Computed values

Hf4NiPd7Sn4 (space group P-43m) / DFT-HSE06 / cell volume per atom: 17 Å3/atom
chalcopyrite ZnGeAs2 (space group I-42d) / MACE-MPA-0 (machine-learned potential) / cell volume per atom: 23 Å3/atom; vs measured: volume 22.40 Å³/atom (diffraction)
SnGe3 (space group Cmcm) / MACE-MPA-0 (machine-learned potential) / cell volume per atom: 26 Å3/atom
Sc4CS3 (space group I4/mmm) / DFT-r2SCAN / cell volume per atom: 17 Å3/atom
PtTi2Cu8 (space group C2/m) / DFT-PBEsol / cell volume per atom: 13 Å3/atom
neptunium(IV) chloride (space group I41/amd) / DFT-PBEsol / cell volume per atom: 25 Å3/atom; vs measured: volume 25.38 Å³/atom (diffraction)
InHgCsCl6 (space group P312) / PET-OMat-S (machine-learned potential) / cell volume per atom: 36 Å3/atom
Zr3Hf3P2As2 (space group Cm) / DFT-HSE06 / cell volume per atom: 20 Å3/atom
Au3RbSe2 (space group P-3m1) / PET-OMat-S+D3(BJ) (machine-learned potential) (remark: doubtful: it relaxed to a cell whose proportions differ from the given one's by over 8%) / cell volume per atom: 28 Å3/atom; vs measured: volume 28.17 Å³/atom (diffraction)
TiGeN2O (space group Cc) / DFT-PBEsol / cell volume per atom: 15 Å3/atom
Ir3CoMo12 (space group Fm-3) / PET-OMat-S (machine-learned potential) / cell volume per atom: 15 Å3/atom
Ag2CaGeSi (space group I4mm) / SevenNet-l3i5 (machine-learned potential) / cell volume per atom: 20 Å3/atom
Pb4SSe3 (space group P4/mmm) / DFT-r2SCAN / cell volume per atom: 29 Å3/atom
GaAlCaB2O7 (space group R3c) / MACE-MPA-0 (machine-learned potential) / cell volume per atom: 14 Å3/atom
SnCuPdCo (space group P3m1) / MACE-MPA-0 (machine-learned potential) / cell volume per atom: 17 Å3/atom
AlZn2AgSe4 (space group Fmm2) / optPBE-vdW / cell volume per atom: 25 Å3/atom
PdMgSrGe2 (space group I-4m2) / MACE-MPA-0 (machine-learned potential) / cell volume per atom: 21 Å3/atom
Ga4InSb5 (space group Imm2) / DFT (LDA) / cell volume per atom: 29 Å3/atom
CoMn3P4 (space group Pm) / DFT-PBEsol / cell volume per atom: 11 Å3/atom
Nb5HfB4 (space group P4/m) / DFT-PBEsol / cell volume per atom: 13 Å3/atom
NiPdPtMo (space group P4mm) / DFT-r2SCAN / cell volume per atom: 14 Å3/atom
In2RbCsBr4 (space group C2) / DFT-r2SCAN / cell volume per atom: 41 Å3/atom
InAgCdMgS4 (space group Cm) / DFT-r2SCAN / cell volume per atom: 24 Å3/atom
NiZrSi (space group I4/mmm) / DFT-r2SCAN / cell volume per atom: 15 Å3/atom
Ga2PAs (space group P4/mmm) / DFT (LDA) / cell volume per atom: 17 Å3/atom
ZnLa2Ca (space group P4mm) / PET-MAD-S 1.6 (machine-learned potential) / cell volume per atom: 32 Å3/atom
BiRuAs (space group P21/c) / DFT-r2SCAN / cell volume per atom: 21 Å3/atom
GaNi3Te2 (space group P63/mmc) / r2SCAN+rVV10 / cell volume per atom: 18 Å3/atom
Al4Cu2Ti3 (space group C2/m) / r2SCAN+rVV10 / cell volume per atom: 15 Å3/atom
GaAg2BO4 (space group I-4) / DFT-PBEsol / cell volume per atom: 11 Å3/atom
Ag8Sc2Ca3SrGe6 (space group Fmm2) / DFT-r2SCAN / cell volume per atom: 21 Å3/atom
indium(II) sulfide (space group P-1) / SevenNet-0+D3(BJ) (machine-learned potential) / cell volume per atom: 23 Å3/atom; vs measured: InS (Pnnm): volume 23.29 Å³/atom (diffraction)